Zn3NbHf2 (P4/mmm)
functional: DFT (r2SCAN)
volume per atom: 17.1 Å^3/atom

AuPtNb (Cmcm)
functional: DFT (r2SCAN)
volume per atom: 16.7 Å^3/atom

CdZn2AsI3 (Pm)
functional: r2SCAN+rVV10
volume per atom: 32.4 Å^3/atom

CoCsF4 (I4/mcm)
functional: r2SCAN+U
volume per atom: 17.0 Å^3/atom
experiment: CoCsF4 (I-4c2): volume = 16.57 Å³/atom (diffraction)

In3MgBa (I4mm)
functional: DFT (r2SCAN)
volume per atom: 29.7 Å^3/atom

AlAuPr (Pnma)
functional: DFT (r2SCAN)
volume per atom: 22.6 Å^3/atom

Dy2Co3Si5 (C2/c)
functional: DFT (r2SCAN)
volume per atom: 14.6 Å^3/atom
experiment: volume = 14.69 Å³/atom (diffraction)

AlRbCs2As2 (Ibam)
functional: r2SCAN+rVV10
volume per atom: 35.2 Å^3/atom

YLa3Ba3Te8 (R-3m)
functional: r2SCAN+rVV10
volume per atom: 39.4 Å^3/atom

ThRhSiH (P4/nmm)
functional: DFT (r2SCAN)
volume per atom: 15.8 Å^3/atom

HfAc2Cs2S6 (C2/m)
functional: r2SCAN+rVV10
volume per atom: 33.8 Å^3/atom

InSrNaBr4 (Imma)
functional: r2SCAN+rVV10
volume per atom: 34.5 Å^3/atom